* orthorhombic IrNiGe2 (Pmn21), (001)-plane biaxial strain: +1%: PET-OMat-S (machine-learned potential) atomic volume 15 Å³ per atom
* hcp Ru (P63/mmc): GFN1-xTB (tight binding) atomic volume 14 Å³ per atom [observed: volume = 13.57 Å³/atom (diffraction)]